Simulation summary

BSb (boron antimonide), Al_B defect in a sheet, 1 out of 16
functional: PBE
a-axis lattice constant: 3.730 angstrom
vertical height h between the lowest and highest atoms: 2.318 angstrom
mean distance between the dopant and its 3 nearest neighbours: 2.596 angstrom
relative change in area per atom: -0.488 %

LiMnAs (P4/nmm, no. 129)
functional: PBEsol
remark: not the ground state
a-axis lattice constant: 3.825 angstrom
lattice parameter c: 6.136 angstrom

ordered GaSe0.875S0.125, 2D sheet
functional: PBEsol
a-axis lattice constant: 7.462 angstrom
vertical height h between the lowest and highest atoms: 4.837 angstrom

TiS2 (titanium disulfide) (P-3m1, no. 164)
functional: PBE+D3(BJ)
a-axis lattice constant: 3.356 angstrom
lattice parameter c: 5.512 angstrom
D_calc: 3.458 g/cm3
mean nearest-neighbor separation: 2.408 angstrom
average interlayer spacing: 5.512 angstrom
measured: a = 3.408, c = 5.699 Å (hexagonal layered, powder), density = 3.22 g/cm³ (hexagonal)

Sn3STe2 (P-3m1)
functional: r2SCAN
a-axis lattice constant: 4.377 angstrom
lattice parameter c: 10.67 angstrom

Y2CaSe4 (I4_1/amd, no. 141)
functional: PBE
a-axis lattice constant: 8.505 angstrom
lattice parameter c: 12.02 angstrom

MoSiC2 (R3m), N substituting for C (3-fold site), 1 in 14
functional: PBE
a-axis lattice constant: 3.087 angstrom
lattice parameter c: 16.87 angstrom
mean distance between the dopant and its 3 nearest neighbours: 1.845 angstrom
relative variation of the volume per atom: -0.886 %

V3S4 (trivanadium tetrasulfide) (P6_3/m, no. 176)
functional: r2SCAN
a-axis lattice constant: 9.088 angstrom
lattice parameter c: 3.235 angstrom
D_calc: 4.034 g/cm3
mean nearest-neighbor separation: 2.334 angstrom
min. internuclear distance: 2.316 angstrom
measured: a = 9.104, c = 3.297 Å (170 K, diffraction)

orthorhombic NiGe (Pnma)
functional: PBEsol
a-axis lattice constant: 5.327 angstrom
cell length b: 3.430 angstrom
lattice parameter c: 5.745 angstrom
D_calc: 8.309 g/cm3
mean nearest-neighbor separation: 2.325 angstrom
min. internuclear distance: 2.325 angstrom
measured: a = 5.4, b = 3.45, c = 5.85 Å (powder, X-ray diffraction, on the paper's own axes)

ordered PtS0.4Se1.6 (P-3m1, no. 164), Bi_Se defect (site 2 of 4), 1 out of 32
functional: PBE+D3(BJ)
a-axis lattice constant: 3.740 angstrom
lattice parameter c: 24.06 angstrom
mean distance between the dopant and its 3 nearest neighbours: 2.725 angstrom
relative variation of the volume per atom: 1.224 %

B-Nb2O5 (C2/c), Cl substituting for O (next to 3 Nb), 1 in 20
functional: PBEsol
a-axis lattice constant: 12.98 angstrom
cell length b: 4.991 angstrom
lattice parameter c: 5.631 angstrom
mean distance between the dopant and its 3 nearest neighbours: 2.444 angstrom
relative variation of the volume per atom: 5.434 %

InGa2Se3 (P3m1, no. 156)
functional: PBE+D3(BJ)
a-axis lattice constant: 3.859 angstrom
lattice parameter c: 24.17 angstrom

RbTi2CP (P4mm)
functional: PBEsol
a-axis lattice constant: 4.039 angstrom
lattice parameter c: 6.921 angstrom
D_calc: 3.297 g/cm3
mean nearest-neighbor separation: 2.340 angstrom
mean nearest-neighbor distance d_NN(Rb): 3.004 angstrom

TiSnSe4 (P3m1, no. 156), Al_Sn defect, 1 out of 4
functional: rVV10
a-axis lattice constant: 3.728 angstrom
lattice parameter c: 12.15 angstrom
mean distance between the dopant and its 6 nearest neighbours: 2.602 angstrom
relative variation of the volume per atom: -3.286 %

CSi3 (R3m, no. 160), As_C defect, 1 out of 7
functional: PBEsol
a-axis lattice constant: 3.455 angstrom
lattice parameter c: 17.74 angstrom
mean distance between the dopant and its 4 nearest neighbours: 2.430 angstrom
relative variation of the volume per atom: 7.842 %

FeSi-type cobalt monosilicide
functional: r2SCAN
a-axis lattice constant: 4.383 angstrom
measured: a = 4.447 Å (FeSi type (B20), X-ray diffraction)

Ti3CN2 (P2_1/m, no. 11)
functional: LDA
a-axis lattice constant: 5.156 angstrom
cell length b: 2.973 angstrom
lattice parameter c: 7.281 angstrom
β (conventional cell): 90.00 degrees

BaPtP (P2_13, no. 198), K_Ba defect, x_K = 12.5%
functional: PBE
a-axis lattice constant: 6.586 angstrom
mean distance between the dopant and its 20 nearest neighbours: 3.690 angstrom
relative variation of the volume per atom: -0.478 %

HfTiS2Se2 (Pm, no. 6)
functional: PBE+D3(BJ)
a-axis lattice constant: 5.845 angstrom
cell length b: 3.547 angstrom
lattice parameter c: 6.142 angstrom
D_calc: 5.848 g/cm3
mean nearest-neighbor separation: 2.491 angstrom
β (conventional cell): 90.68 degrees

TaVO5 (P21/m)
functional: PBEsol
a-axis lattice constant: 3.913 angstrom
cell length b: 3.723 angstrom
lattice parameter c: 12.38 angstrom
D_calc: 5.742 g/cm3
mean nearest-neighbor separation: 1.796 angstrom
β (conventional cell): 90.01 degrees

TaWS2Se2 (P3m1, no. 156), Sb_Ta defect, 1 out of 4
functional: PBE+D3(BJ)
a-axis lattice constant: 3.325 angstrom
lattice parameter c: 12.42 angstrom
mean distance between the dopant and its 6 nearest neighbours: 2.676 angstrom
relative variation of the volume per atom: 2.739 %

ordered W0.5Mo0.5O3 (P4mm, no. 99), vanadium dopant on a tungsten site, 1 out of 4
functional: r2SCAN
a-axis lattice constant: 5.265 angstrom
lattice parameter c: 4.042 angstrom
relative variation of the volume per atom: -0.458 %

WMoSe2Te2 (P-6m2, no. 187), P_Se defect, x_P = 25%
functional: rev-vdW-DF2
a-axis lattice constant: 3.403 angstrom
lattice parameter c: 13.37 angstrom
mean distance between the dopant and its 3 nearest neighbours: 2.440 angstrom
relative variation of the volume per atom: -2.283 %

SrSc2HfGe2 (I4mm, no. 107)
functional: PBE
a-axis lattice constant: 4.227 angstrom
lattice parameter c: 16.05 angstrom